[r²SCAN] In2GaP2As (space group Imm2): lattice constant a = 4.116 Å, cell length b = 12.31 Å, c = 5.838 Å, calculated density = 4.898 g/cm^3, nearest-neighbor distance averaged over all atoms = 2.444 Å
[GGA-PBEsol] TiTaNbCo9 (space group P4mm), (001)-plane biaxial strain: +0.8%: lattice constant a = 3.596 Å, c = 10.59 Å, calculated density = 10.33 g/cm^3, nearest-neighbor distance averaged over all atoms = 2.509 Å, shortest bond length from Nb to its first coordination sphere = 2.524 Å, longest Nb bond length in the first coordination shell = 2.543 Å
[GGA-PBEsol] HfZr3O8 (space group P-4m2), -1.5% biaxial strain in the (001) plane: lattice constant a = 3.526 Å, c = 10.41 Å, calculated density = 7.443 g/cm^3, nearest-neighbor distance averaged over all atoms = 2.057 Å, shortest bond length from O to its first coordination sphere = 2.053 Å, longest O bond length in the first coordination shell = 2.060 Å
[r²SCAN] HfSnSe4 (space group R-3m), at 6 GPa: lattice constant a = 4.989 Å, c = 17.91 Å, calculated density = 7.911 g/cm^3, nearest-neighbor distance averaged over all atoms = 2.705 Å, average distance from the Sn site to its 8 nearest neighbors = 2.890 Å
[r2SCAN+D3(BJ)] PtPdTe2S2 (space group Pm), -1.6% biaxial strain in the (001) plane: lattice constant a = 4.776 Å, cell length b = 3.754 Å, c = 7.020 Å, calculated density = 8.196 g/cm^3, nearest-neighbor distance averaged over all atoms = 2.492 Å, shortest bond length from S to its first coordination sphere = 2.424 Å
[GGA-PBE] Lu4Fe3B6 (space group C2/m): lattice constant a = 9.259 Å, cell length b = 5.261 Å, c = 7.122 Å, conventional-cell β = 103.4 deg
[r²SCAN] In2GaSb3 (space group Imm2), uniaxially strained by -3% along [010]: lattice constant a = 4.540 Å, cell length b = 13.20 Å, c = 6.514 Å, calculated density = 5.656 g/cm^3, nearest-neighbor distance averaged over all atoms = 2.706 Å, shortest bond length from In to its first coordination sphere = 2.813 Å
[GGA-PBEsol] Ba2RuTaO6 (space group P4/mmm): lattice constant a = 4.055 Å, c = 8.044 Å, calculated density = 8.194 g/cm^3, nearest-neighbor distance averaged over all atoms = 2.152 Å, shortest bond length from O to its first coordination sphere = 1.962 Å, longest O bond length in the first coordination shell = 2.060 Å
[GGA-PBE] Zr4CdAlC2 (space group P-6m2), (0001)-plane biaxial strain: -1.5%: lattice constant a = 3.271 Å, c = 15.08 Å, calculated density = 6.276 g/cm^3, nearest-neighbor distance averaged over all atoms = 2.489 Å, shortest bond length from Cd to its first coordination sphere = 3.218 Å, longest Cd bond length in the first coordination shell = 3.271 Å
[GGA-PBE] ferroelectric lithium metaniobate, uniaxially strained by +2.4% along [0001]: lattice constant a = 5.156 Å, c = 14.34 Å, calculated density = 4.461 g/cm^3, nearest-neighbor distance averaged over all atoms = 1.922 Å, shortest bond length from Li to its first coordination sphere = 2.085 Å, longest Li bond length in the first coordination shell = 2.269 Å [measured: unstrained LiNbO3 (R3c): a = 5.15, c = 13.864 Å (single crystal, congruent composition, Li/Nb = 0.944); unstrained LiNbO3 (trigonal 3m, R3c): density = 4.64 g/cm³ (single crystal)]
[GGA-PBEsol] LaTaO4 (space group Cmc21), at 6 GPa: lattice constant a = 3.925 Å, cell length b = 14.26 Å, c = 5.535 Å, calculated density = 8.227 g/cm^3, nearest-neighbor distance averaged over all atoms = 2.002 Å, average distance from the La site to its 7 nearest neighbors = 2.497 Å [measured: LaTaO4 (Cmc21): a = 3.935, b = 14.757, c = 5.633 Å (diffraction, on the paper's own axes)]
[GGA-PBEsol] Fe4Co3Ni (space group Pmm2): lattice constant a = 2.475 Å, cell length b = 8.221 Å, c = 4.250 Å, calculated density = 8.813 g/cm^3, nearest-neighbor distance averaged over all atoms = 2.448 Å, shortest bond length from Ni to its first coordination sphere = 2.432 Å
[r²SCAN] Zr3NbC4 (space group R-3m), (0001)-plane biaxial strain: +1%: lattice constant a = 3.319 Å, c = 32.09 Å, calculated density = 6.748 g/cm^3, nearest-neighbor distance averaged over all atoms = 2.324 Å, shortest bond length from C to its first coordination sphere = 2.287 Å, longest C bond length in the first coordination shell = 2.364 Å
[GGA-PBEsol] HfTi3O8 (space group P2/m), -1% biaxial strain in the (001) plane: lattice constant a = 4.593 Å, cell length b = 2.989 Å, c = 9.403 Å, calculated density = 5.790 g/cm^3, nearest-neighbor distance averaged over all atoms = 1.964 Å, shortest bond length from Hf to its first coordination sphere = 2.032 Å
[r2SCAN+rVV10] thallium monoiodide (space group Cmcm): lattice constant a = 4.601 Å, cell length b = 12.87 Å, c = 5.203 Å, calculated density = 7.141 g/cm^3, nearest-neighbor distance averaged over all atoms = 3.329 Å, shortest Tl nearest-neighbor distance = 3.329 Å [measured: a = 4.582, b = 12.92, c = 5.251 Å (diffraction, on the paper's own axes), density = 7.1 g/cm³ (298 K)]
[LDA] Pb3C2Ge (space group P3m1), external pressure of 1 GPa: lattice constant a = 3.647 Å, c = 22.01 Å, calculated density = 9.406 g/cm^3, nearest-neighbor distance averaged over all atoms = 2.395 Å, shortest bond length from Ge to its first coordination sphere = 2.745 Å, longest Ge bond length in the first coordination shell = 3.169 Å
[PBE+D3(BJ)] Bi2TeI (space group R-3m), (0001)-plane biaxial strain: +1.5%: lattice constant a = 4.461 Å, c = 51.53 Å, calculated density = 7.544 g/cm^3, nearest-neighbor distance averaged over all atoms = 3.119 Å, shortest bond length from I to its first coordination sphere = 3.288 Å, longest I bond length in the first coordination shell = 3.288 Å [measured: unstrained Bi2TeI (R-3m): a = 4.38 Å (XRD)]
[GGA-PBEsol] Cu2CdSnO4 (space group P-3m1): lattice constant a = 3.407 Å, c = 11.45 Å, calculated density = 6.093 g/cm^3, nearest-neighbor distance averaged over all atoms = 1.894 Å
[GGA-PBE] MnNiAs (space group Pnma): lattice constant a = 6.047 Å, cell length b = 3.801 Å, c = 7.011 Å
[GGA-PBE] Er2FeB2 (space group P42/mnm): lattice constant a = 5.645 Å, c = 9.915 Å
[GGA-PBEsol] WC-type niobium(III) nitride (space group P-6m2): lattice constant a = 2.934 Å, c = 2.856 Å, calculated density = 8.341 g/cm^3, nearest-neighbor distance averaged over all atoms = 2.215 Å [measured: a = 2.95, c = 2.772 Å (WC type, N-deficient, NbN0.80-NbN0.90); NbN (δ, cubic, B1 (rock-salt), Fm-3m): density = 8.47 g/cm³ (calculated from X-ray lattice constants)]
[GGA-PBE] ordered Mg0.5Zn0.5O (space group R-3m), uniaxially strained by +1.5% along [0001]: lattice constant a = 3.032 Å, c = 15.03 Å, calculated density = 5.065 g/cm^3, nearest-neighbor distance averaged over all atoms = 2.140 Å, shortest bond length from Mg to its first coordination sphere = 2.127 Å, longest Mg bond length in the first coordination shell = 2.127 Å
[r²SCAN] B2 AlNi (space group Pm-3m): lattice constant a = 2.862 Å, calculated density = 6.071 g/cm^3, nearest-neighbor distance averaged over all atoms = 2.478 Å [measured: a = 2.88 Å (B2, kappa-iii precipitate in cast nickel-aluminium bronze), density = 5.86 g/cm³]
[GGA-PBEsol] ordered Ge0.75Si0.25 (space group P3m1): lattice constant a = 3.947 Å, c = 6.508 Å, calculated density = 4.651 g/cm^3, nearest-neighbor distance averaged over all atoms = 2.416 Å, shortest bond length from Si to its first coordination sphere = 2.410 Å, longest Si bond length in the first coordination shell = 2.410 Å